{"formula": "wurtzite zinc sulphide", "sg": "P63mc", "case": "biaxial ε∥ = -1%, (10-10) plane", "xc": "Stillinger-Weber (force field)", "strain energy [meV atom⁻¹]": 1.285, "mean in-plane stress σ∥ (positive = tensile) [GPa]": -1.067}
{"formula": "RbTaF3", "sg": "Pm-3m", "case": "-2.25% biaxial strain in the (001) plane", "xc": "HSE06", "lowest ω_opt(Γ) (< 0 if imaginary) [cm^-1]": 66.93}
{"formula": "rhombohedral Br6K2LuRb", "sg": "R3", "xc": "B1WC", "calculated band gap [eV]": 5.81}
{"formula": "tetragonal Cu2MgS4Si", "sg": "I-42m", "case": "(001) biaxial strain, ε∥ = +2.25%, ε⊥ = 0", "expt.": "unstrained Cu2MgS4Si (Pmn21): band gap 3.2 eV (powder, UV/Vis/NIR diffuse reflectance)", "xc": "ωB97X", "calculated band gap [eV]": 7.51}
{"formula": "tetragonal Au2CdI4", "sg": "P-42m", "case": "with the lattice vectors of Ag2CdI4", "xc": "DD-RSH-CAM", "calculated direct band gap [eV]": 2.562}
{"formula": "Lu4InGaN6", "sg": "P2/m", "xc": "PET-OMat-S (machine-learned potential)", "bulk modulus B0 [GPa]": 172}
{"formula": "tetragonal AlGaN3Sc", "sg": "I4mm", "case": "+0.8% uniaxial deformation along [001]", "xc": "r2SCAN", "mean strain normal to the load axis [%]": -0.251}
{"formula": "hexagonal CaSiZn", "sg": "P63/mmc", "xc": "PBEsol+SOC", "DOS near EF (about ±0.2 eV) [states/eV per atom]": 0.249}
{"formula": "tetragonal RuV2", "sg": "I4/mmm", "xc": "revTPSS", "volume [Å³ per atom]": 13.1}
{"formula": "Al3P2As", "sg": "Imm2", "case": "-0.8% biaxial strain in the (001) plane", "xc": "PBEsol", "volume [Å³ per atom]": 21.1}
{"formula": "monoclinic BeCd2MgTe4", "sg": "Pm", "xc": "r2SCAN", "lowest ω_opt(Γ) (< 0 if imaginary) [cm^-1]": 27.45, "orientationally averaged electronic relative permittivity εr,∞": 6.574, "orientationally averaged refractive index in the long-wavelength limit": 2.564}
{"formula": "trigonal Ga4N3P", "sg": "P3m1", "xc": "r2SCAN", "remark": "without LO-TO splitting", "highest Γ-point phonon frequency [cm^-1]": 669}
{"formula": "FrAgCu2Se2", "sg": "C2/m", "xc": "TM", "orientationally averaged effective hole mass (harmonic average) [m_0]": 0.552}
{"formula": "trigonal MgO2Sr", "sg": "P3121", "xc": "PBEsol", "E_form [eV per atom]": -2.66}
{"formula": "monoclinic CaI4Li2", "sg": "C2/m", "xc": "rev-vdW-DF2", "volume [Å³ per atom]": 35.9}
{"formula": "orthorhombic Cl3Cs2Tl", "sg": "Immm", "case": "biaxial ε∥ = -0.75%, (001) plane", "xc": "r2SCAN", "strain energy [meV atom⁻¹]": 0.355, "mean in-plane stress σ∥ (positive = tensile) [GPa]": -0.194}
{"formula": "Heusler MnRu2Sb", "expt.": "ordered moment 4.4 μB (for Mn, neutron diffraction)", "xc": "TM", "DOS near EF (about ±0.2 eV) [states/eV per atom]": 0.650, "⟨vF⟩ [10⁵ m/s]": 2.834, "electron spin polarization in an energy window around EF [%]": 94.36, "largest single-site spin moment (m_max) [Bohr magnetons]": 3.499}
{"formula": "tetragonal PtTa7", "sg": "I4/mmm", "xc": "HSE06", "remark": "without LO-TO splitting", "highest Γ-point phonon frequency [cm^-1]": 194}
{"formula": "hexagonal MoTe4V", "sg": "P-6m2", "xc": "HSE06", "net magnetic moment μ [μB/atom]": 0.17}
{"formula": "tetragonal AsGa3P2", "sg": "I-4m2", "case": "biaxial ε∥ = -1%, (001) plane", "xc": "r2SCAN", "volume [Å³ per atom]": 20.8}
{"formula": "rhombohedral Cu3Se3TeV", "sg": "R3m", "case": "with the lattice vectors of Cu3VS3Te", "xc": "HSE06", "calculated band gap [eV]": 1.47}
{"formula": "TaNb2N5", "sg": "Cmc21", "xc": "r2SCAN", "E_form [eV per atom]": -1.19}
{"formula": "hexagonal Hf5S6Ti", "sg": "P-62m", "xc": "r2SCAN", "DOS near EF (about ±0.4 eV) [states/eV per atom]": 0.129}
{"formula": "NbNi5", "sg": "F-43m", "xc": "LDA", "calculated band gap [eV]": 0.00}